tetragonal CuAg<sub>2</sub>SiTe<sub>4</sub> (I-42m) by r2SCAN → volume 28.7 Å³ per atom
Al3NAs2 (I-4m2), at 16 GPa by LAK → volume 15.9 Å³ per atom
cubic RbBTiO<sub>4</sub> (F-43m) by PBEsol → volume 15.4 Å³ per atom
orthorhombic VCr<sub>3</sub>CN (Imm2) by PBEsol → volume 9.7 Å³ per atom
rutile HfO2 (P42/mnm), at 2.5 GPa by BLYP → volume 12.9 Å³ per atom [experiment: HfO2 (P21/c) at ambient pressure: volume = 11.53 Å³/atom (diffraction)]
tetragonal In<sub>2</sub>ZnHfLi<sub>2</sub> (I4mm) by r2SCAN → volume 18.0 Å³ per atom
rhombohedral AlCdPS (R3m) by PBEsol → volume 22.2 Å³ per atom
cubic AuBa<sub>2</sub> (Fm-3m) by LDA → volume 38.2 Å³ per atom
orthorhombic VTaGe (Imma) by N12 → volume 14.7 Å³ per atom
monoclinic ordered PbSi<sub>0.5</sub>Ge<sub>1.5</sub> (Cm) by PET-MAD-S 1.6 (machine-learned potential) → volume 28.0 Å³ per atom
rhombohedral CuScSeTe (R-3m) by PBEsol → volume 23.3 Å³ per atom
gray As (R-3m), -3% uniaxial strain along [11-20] by LDA → volume 20.2 Å³ per atom [experiment: unstrained As (R-3m): volume = 21.33 Å³/atom (78 K, diffraction)]
trigonal B<sub>4</sub>P<sub>2</sub>AsSb (P3m1) by WC → volume 13.9 Å³ per atom
tetragonal W<sub>2</sub>Ca<sub>3</sub>N<sub>6</sub> (I4/mmm) by r2SCAN → volume 13.5 Å³ per atom
SnGe2SiTe8 (P-4) by HISS (remark: doubtful: it relaxed to a cell whose proportions differ from the given one's by over 8%) → volume 36.1 Å³ per atom
rhombohedral PbLu<sub>2</sub>I<sub>2</sub> (R-3m), biaxial ε<sub>∥</sub> = -2.25%, (0001) plane by optB88-vdW → volume 33.9 Å³ per atom
GaAl2P3 (Imm2) by r2SCAN → volume 20.4 Å³ per atom
SnGe2Si5 (I-42m) by r2SCAN → volume 22.3 Å³ per atom
tetragonal SrLiSb (P4/nmm) by SOGGA → volume 26.8 Å³ per atom [experiment: SrLiSb (Pnma): volume = 27.29 Å³/atom (diffraction)]
hexagonal diamond Sn, biaxial ε<sub>∥</sub> = -1%, (0001) plane by vdW-DF2 → volume 39.8 Å³ per atom [experiment: unstrained Sn (I41/amd): volume = 27.06 Å³/atom (298 K, diffraction)]
trigonal Sc<sub>2</sub>MgGeO<sub>6</sub> (P-3m1), biaxial ε<sub>∥</sub> = +0.8%, (0001) plane by LDA+SOC → volume 11.3 Å³ per atom
ZrPtSn (F-43m) by PBEsol → volume 21.2 Å³ per atom
orthorhombic CuCo<sub>3</sub>Pr<sub>2</sub>B<sub>4</sub> (C222) by PBEsol → volume 12.1 Å³ per atom
Mo (Pm-3n) by BEEF-vdW → volume 16.1 Å³ per atom [experiment: Mo (Im-3m): volume = 15.58 Å³/atom (diffraction)]